[r²SCAN and HSE06] PuOF (P4/nmm, #129): electronic contribution to the dielectric constant = 3.73, lattice contribution to the static dielectric constant = 8.94, real part of the refractive index = 1.93, optical birefringence = 0.116, reflectance in the transparent region below the gap = 0.101, optical polarizability = 5.15 Å³ per formula unit
[r2SCAN] BaAl4As2O12 (I4/m, #87): electronic contribution to the dielectric constant = 3.33, lattice contribution to the static dielectric constant = 7.50, real part of the refractive index = 1.82, optical birefringence = 0.024, reflectance in the transparent region below the gap = 0.085, optical polarizability = 20.5 Å³ per formula unit
[HSE06] Ga3AlP4 (I-42m): electronic contribution to the dielectric constant = 8.46, real part of the refractive index = 2.91, optical birefringence = 0.000, reflectance in the transparent region below the gap = 0.238, optical polarizability = 27.7 Å³ per formula unit
[HSE06] Ag4MgF6 (P4/mnc, #128): electronic contribution to the dielectric constant = 2.88, real part of the refractive index = 1.70, optical birefringence = 0.036, reflectance in the transparent region below the gap = 0.067, optical polarizability = 14.0 Å³ per formula unit
[r2SCAN] Na7Al(CO3)2(HCO3)2F4 (P-1): electronic contribution to the dielectric constant = 2.16, lattice contribution to the static dielectric constant = 3.17, real part of the refractive index = 1.47, optical birefringence = 0.142, reflectance in the transparent region below the gap = 0.036, optical polarizability = 21.5 Å³ per formula unit; vs experimental value: refractive index 1.358 (barentsite, at 589 nm, least principal value)
[r2SCAN] CaIn2O4 (Fd-3m, #227): electronic contribution to the dielectric constant = 3.71, lattice contribution to the static dielectric constant = 5.59, real part of the refractive index = 1.93, optical birefringence = 0.000, reflectance in the transparent region below the gap = 0.100, optical polarizability = 11.3 Å³ per formula unit
[HSE06] Sr2AlSbS5 (Cmc2_1, #36): electronic contribution to the dielectric constant = 5.90, real part of the refractive index = 2.43, optical birefringence = 0.263, reflectance in the transparent region below the gap = 0.174, optical polarizability = 32.3 Å³ per formula unit
[HSE06] BiNbO4 (P-1): electronic contribution to the dielectric constant = 5.35, real part of the refractive index = 2.31, optical birefringence = 0.107, reflectance in the transparent region below the gap = 0.157, optical polarizability = 11.7 Å³ per formula unit
[HSE06] YInGeS4 (P2_1, #4): electronic contribution to the dielectric constant = 6.21, real part of the refractive index = 2.49, optical birefringence = 0.140, reflectance in the transparent region below the gap = 0.183, optical polarizability = 25.9 Å³ per formula unit
[r2SCAN] α-cristobalite GeO2 (P41212): electronic contribution to the dielectric constant = 2.78, lattice contribution to the static dielectric constant = 2.56, real part of the refractive index = 1.67, optical birefringence = 0.005, reflectance in the transparent region below the gap = 0.063, optical polarizability = 3.92 Å³ per formula unit; vs experimental value: GeO2 (P42/mnm): electronic permittivity 4.1 (in the basal plane); GeO2 (hexagonal, P3121): size of the birefringence 0.04; GeO2 (quartz, P3121): refractive index 1.735
[r²SCAN+U and HSE06] CaNiH3BP2O10 (C2/c, #15) (remark: has imaginary modes): electronic contribution to the dielectric constant = 2.70, real part of the refractive index = 1.64, optical birefringence = 0.043, reflectance in the transparent region below the gap = 0.059, optical polarizability = 15.1 Å³ per formula unit, highest infrared-active longitudinal optical mode frequency = 3691 cm⁻¹
[r²SCAN and PBEsol+U] GaCrSe3 (Pnma, #62): electronic contribution to the dielectric constant = 8.74, lattice contribution to the static dielectric constant = 2.36, real part of the refractive index = 2.96, optical birefringence = 0.360, reflectance in the transparent region below the gap = 0.244, optical polarizability = 20.8 Å³ per formula unit